Calculated properties

We ran DFT-LDA on Zn4CI4 (space group I4/mmm, No. 139) and found that its ΔE_f is 0.14 eV/atom. When yavapaiite-type BaGeP2O8 (under uniaxial strain of -2% in the [100] direction) is calculated with DFT (PBEsol), the average electron effective mass is 0.62 mₑ. We ran DFT (PBEsol) on α-AlF3 (space group R-3c, No. 167) and found that its atomic volume is 11.1 Å³/atom. In the lab, AlF3 (R-3c) shows a volume of 10.92 Å³/atom (diffraction). When Cd3Se2Te (space group P-3m1) is calculated with WC, the atomic volume is 23.6 Å³/atom. We ran DFT (PBEsol) on Au3Cu4 (space group Imm2) (+1% biaxial strain in the (001) plane) and found that its maximum first-shell bond length around copper is 2.872 Å. When a nanosheet of CrSbS3 (-2.4% in-plane biaxial strain) is calculated with DFT (PBEsol), the net magnetic moment μ is 0.60 μ_B/atom. When Zn6S5Se (space group P3m1, No. 156) is calculated with DFT (PBEsol), the unit cell dimension a is 3.820 Å, the c-axis length is 18.76 Å, the crystallographic density D_x is 4.425 g/cc and the mean nearest-neighbour (NN) spacing is 2.329 Å. We ran DFT (PBE) on Cu3Al5 intermetallic (space group Pm, No. 6) (under uniaxial strain of +1% in the [100] direction) and found that its unit cell dimension a is 4.625 Å, its length of lattice vector b is 2.784 Å, its c-axis length is 9.180 Å, its crystallographic density D_x is 4.649 g/cc, its mean nearest-neighbour (NN) spacing is 2.638 Å and its d_min(Al–first shell) is 2.564 Å. We ran PET-OMat-S (machine-learned potential) on Pt3In3Sn2 intermetallic (space group Pm, No. 6) and found that its lowest Γ-point phonon frequency excluding acoustic modes (imaginary reported as negative) is 43.46 cm^-1. When BiTeCl (space group P63mc, No. 186) (biaxially strained by +3% in the (0001) plane) is calculated with HSE06@PBE, the calculated energy band gap is 1.41 eV. Measurements on unstrained BiTeCl (polar hexagonal layered, P63mc) find a band gap of 0.7 eV (optical spectroscopy). We ran DFT (PBEsol) on the lanthanum iron bismuth oxide LaFe2BiO6 (space group R32, No. 155) and found that its crystallographic density D_x is 8.267 g/cc, its mean nearest-neighbour (NN) spacing is 2.029 Å, its unit cell dimension a is 5.454 Å, its c-axis length is 13.00 Å and its mean distance d_avg of the 6 nearest atoms from the Fe site is 1.939 Å. We ran DFT (PBEsol) on CoTi intermetallic (space group Pm-3m, No. 221) (remark: doubtful) and found that its net magnetic moment μ is 0.36 μ_B/atom. We ran DFT (PBEsol) on Sn2GeSi3N8 (space group Pm) (+1% biaxial strain in the (001) plane, other dimensions held) (remark: doubtful) and found that its directionally averaged hole effective mass (harmonic mean) is 1.455 mₑ. We ran HSE06@PBE on CsCl-type CsAu (under uniaxial strain of +2.4% in the [001] direction) and found that its calculated energy band gap is 1.22 eV. Experiment gives unstrained CsAu (Pm-3m) an optical gap of 2.6 eV (optical absorption). When the hafnium zirconium nitride Hf3Zr2N5 (space group C2/m, No. 12) is calculated with DFT (PBE), the electronic DOS g(E_F) is 0.314 states/eV per atom. When orthorhombic PtSi (space group Pnma, No. 62) (under uniaxial strain of +2% in the [010] direction) is calculated with DFT (PBEsol), the calculated energy band gap is 0.00 eV. Measurements on unstrained PtSi (B31, Pnma) find a band gap of 0 eV (a metal, no gap).